Computed values

Crystal & Space group & System & Theory & Remark & Result & experiment \\
\hline
NaCaVO4 (sodium calcium vanadium oxide) & Cmcm, no. 63 & Ti atom occupying a vanadium lattice site, 1 out of 4 & DD-RSH-CAM & doubtful: the run may have ended in a false, metastable or unconverged electronic or spin state & calculated largest energy gap near the Fermi level 4.340 eV; calculated HOMO-LUMO gap 0.000 eV; largest local spin magnetic moment μ_spin 0.455 Bohr magnetons & - \\
Na6OTe2 & P-3m1, no. 164 & neutral Te monovacancy, 27-atom supercell & hybrid DFT (HSE06) & - & calculated largest energy gap near the Fermi level 1.348 eV; calculated HOMO-LUMO gap 0.481 eV & - \\
chalcopyrite silver gallium selenide & - & Zr atom occupying an Ag lattice site, 1 out of 8 & DFT (LDA) & doubtful: the moment doesn't fit the electron count, so bands are partly filled on this k-mesh & calculated largest energy gap near the Fermi level 0.304 eV; calculated HOMO-LUMO gap 0.000 eV & undoped AgGaSe2 (I-42d): band gap = 1.79 eV (single crystal, 80 K, optical absorption edge) \\
Cd2Pb2S3Te & P1, no. 1 & neutral F interstitial, 32-atom supercell & OFR2 & - & calculated largest energy gap near the Fermi level 0.895 eV; calculated HOMO-LUMO gap 0.000 eV & - \\
ordered SnS1.8Se0.2 & P3m1, no. 156 & Ge atom occupying a Sn lattice site (site 5 of 5), 1 out of 15 & HSE06+D3(BJ) & - & calculated largest energy gap near the Fermi level 1.346 eV; calculated HOMO-LUMO gap 1.346 eV & - \\
Ra2TlTaO6 (radium thallium tantalum oxide) & Fm-3m, no. 225 & Zn atom occupying a Tl lattice site, 1 out of 4 & TASK & - & calculated largest energy gap near the Fermi level 2.832 eV; calculated HOMO-LUMO gap 0.000 eV & - \\
SbSeCl & - & Br atom occupying a Cl lattice site in a sheet, 1 out of 12 & HISS+SOC & - & calculated largest energy gap near the Fermi level 2.027 eV; calculated HOMO-LUMO gap 2.027 eV & - \\
CdK2GeO4 & I-4, no. 82 & In atom occupying a Ge lattice site, 1 out of 4 & DD-RSH-CAM & - & calculated largest energy gap near the Fermi level 2.831 eV; calculated HOMO-LUMO gap 2.206 eV; net spin magnetic moment per cell 1 Bohr magnetons; largest local spin magnetic moment μ_spin 0.278 Bohr magnetons & - \\
silica (SiO2) & Ibam, no. 72 & - & HSEsol & - & calculated largest energy gap near the Fermi level 7.439 eV; calculated HOMO-LUMO gap 7.439 eV & SiO2 (quartz, P3121): band gap = 9.0 eV (approximate) \\
CdHgZn2Te4 (cadmium mercury zinc telluride) & Amm2, no. 38 & neutral Te monovacancy (next to 1 Cd, 1 Hg and 2 Zn), 32-atom supercell & DD-RSH-CAM & - & calculated largest energy gap near the Fermi level 1.807 eV; calculated HOMO-LUMO gap 1.807 eV & - \\
Mg3CdSn2O6 (magnesium cadmium tin oxide) & Pm, no. 6 & Cu atom occupying a Sn lattice site (4-fold site), 1 out of 4 & AM05 & doubtful & calculated largest energy gap near the Fermi level 0.673 eV & - \\
RbEuAsS3 & P21/c & Na substituting for Rb, 1 in 4 & HISS & - & calculated largest energy gap near the Fermi level 3.010 eV; calculated HOMO-LUMO gap 3.010 eV; net spin magnetic moment per cell 28 Bohr magnetons; largest local spin magnetic moment μ_spin 6.946 Bohr magnetons & undoped RbEuAsS3 (P21/c): band gap = 2.0 eV \\
Pb5Sn2Se7 (lead tin selenide) & P-1, no. 2 & - & hybrid DFT (HSE06) & - & calculated largest energy gap near the Fermi level 0.298 eV; calculated HOMO-LUMO gap 0.298 eV & - \\
ScLuS2Br2 & - & two-dimensional structure & hybrid DFT (HSE06) & - & calculated largest energy gap near the Fermi level 3.383 eV; calculated HOMO-LUMO gap 3.383 eV & - \\
chalcopyrite silver aluminum selenide & I-42d, no. 122 & Zr atom occupying an Al lattice site, 1 out of 10 & hybrid DFT (HSE06) & - & calculated largest energy gap near the Fermi level 1.555 eV; calculated HOMO-LUMO gap 0.742 eV; net spin magnetic moment per cell 1 Bohr magnetons; largest local spin magnetic moment μ_spin 0.618 Bohr magnetons & undoped AgAlSe2 (chalcopyrite, I-42d): band gap = 2.55 eV \\
ordered Ga0.25Al0.75P & Amm2, no. 38 & neutral Al monovacancy (site 2 of 2), 32-atom supercell & hybrid DFT (HSE06) & doubtful: the moment doesn't fit the electron count, so bands are partly filled on this k-mesh & calculated largest energy gap near the Fermi level 0.991 eV; calculated HOMO-LUMO gap 0.000 eV; net spin magnetic moment per cell 2 Bohr magnetons; largest local spin magnetic moment μ_spin 0.331 Bohr magnetons & - \\
chalcopyrite magnesium silicon phosphide & I-42d, no. 122 & In atom occupying a Mg lattice site, 1 out of 10 & hybrid DFT (HSE06) & - & calculated largest energy gap near the Fermi level 1.971 eV; calculated HOMO-LUMO gap 0.000 eV & undoped MgSiP2 (chalcopyrite, I-42d): band gap = 2.03 eV \\
tetragonal zircon bismuth vanadate & I4_1/amd, no. 141 & Li atom occupying a vanadium lattice site, 12.5% Li doping & hybrid DFT (HSE06) & - & calculated largest energy gap near the Fermi level 1.173 eV; calculated HOMO-LUMO gap 0.977 eV; net spin magnetic moment per cell 2 Bohr magnetons; largest local spin magnetic moment μ_spin 0.384 Bohr magnetons & - \\
ZnIn2SSe3 & P1 & neutral Se-on-S antisite, 35-atom cell & DD-r²SCANH & - & calculated largest energy gap near the Fermi level 2.423 eV; calculated HOMO-LUMO gap 2.423 eV & - \\
Rb2KTlI4 (rubidium potassium thallium iodide) & P2/m, no. 10 & neutral Tl monovacancy, 32-atom supercell & hybrid DFT (HSE06) & doubtful: the k-mesh, or the interpolation on it, may be too coarse & calculated largest energy gap near the Fermi level 4.077 eV & - \\
ramsdellite-type titanium dioxide & - & Y atom occupying a Ti lattice site, 1 out of 8 & DD-r²SCANH & - & calculated largest energy gap near the Fermi level 3.161 eV; calculated HOMO-LUMO gap 3.161 eV; net spin magnetic moment per cell 1 Bohr magnetons; largest local spin magnetic moment μ_spin 0.807 Bohr magnetons & undoped TiO2 (phase not stated): band gap = 3.0 eV (bulk) \\
BeZnSeTe & Pmm2 & - & hybrid DFT (HSE06) & - & calculated largest energy gap near the Fermi level 2.293 eV; calculated HOMO-LUMO gap 2.293 eV & - \\
copper thiophosphate (Cu3PS4) & Pmn2_1, no. 31 & - & DFT-PBEsol & - & calculated largest energy gap near the Fermi level 1.044 eV; calculated HOMO-LUMO gap 1.044 eV & - \\
LiSrP (lithium strontium phosphide) & P4/nmm, no. 129 & - & HSE12 & - & calculated largest energy gap near the Fermi level 1.776 eV; calculated HOMO-LUMO gap 1.776 eV & - \\
Hg3As2Cl2 & P-1, no. 2 & - & TPSSh & - & calculated largest energy gap near the Fermi level 1.510 eV; calculated HOMO-LUMO gap 1.510 eV & - \\
Mo5S7SeTe2 & - & sheet & hybrid DFT (HSE06) & - & calculated largest energy gap near the Fermi level 1.971 eV; calculated HOMO-LUMO gap 1.971 eV & - \\
Y2VAsO8 & I-4m2 & - & vdW-DF-cx & - & calculated largest energy gap near the Fermi level 3.423 eV; calculated HOMO-LUMO gap 3.423 eV & - \\
NaAsS2 & Cc, no. 9 & neutral Na monovacancy, 32-atom supercell & DD-RSH-CAM & - & calculated largest energy gap near the Fermi level 2.017 eV; calculated HOMO-LUMO gap 0.000 eV & undoped NaAsS2 (P21/c): band gap = 2.23 eV \\
Ba6S5Te & C2/m, no. 12 & P atom occupying a Te lattice site, 1 out of 4 & hybrid DFT (HSE06) & - & calculated largest energy gap near the Fermi level 1.373 eV; calculated HOMO-LUMO gap 1.373 eV; net spin magnetic moment per cell 1 Bohr magnetons & - \\
NiTaO4 (nickel tantalum oxide) & I4_1md, no. 109 & neutral H interstitial, 36-atom supercell & HISS & - & calculated largest energy gap near the Fermi level 1.078 eV; net spin magnetic moment per cell 7 Bohr magnetons; largest local spin magnetic moment μ_spin 1.635 Bohr magnetons & - \\
orpiment (arsenic trisulfide) & - & Br atom occupying a S lattice site (site 1 of 3), 4.17% Br doping & DFT (LDA) & - & calculated largest energy gap near the Fermi level 1.038 eV; calculated HOMO-LUMO gap 0.000 eV & undoped As2S3 (orpiment, P21/c): band gap = 2.6 eV (approximate) \\
Ba2TiSnO6 (barium titanium tin oxide) & Fm-3m, no. 225 & - & hybrid DFT (HSE06) & - & calculated largest energy gap near the Fermi level 4.484 eV; calculated HOMO-LUMO gap 4.484 eV & - \\